First-principles data

[DFT (r2SCAN)] orthorhombic HfTiNi6 (#65): formation energy = -0.39 eV/atom
[DFT (r2SCAN)] tetragonal zirconium monosulfide (ZrS) (#129), (110) plane strained biaxially by -1.6%: volume = 17.5 Å³/atom [experiment: unstrained ZrS (P4/nmm): volume = 19.88 Å³/atom (diffraction)]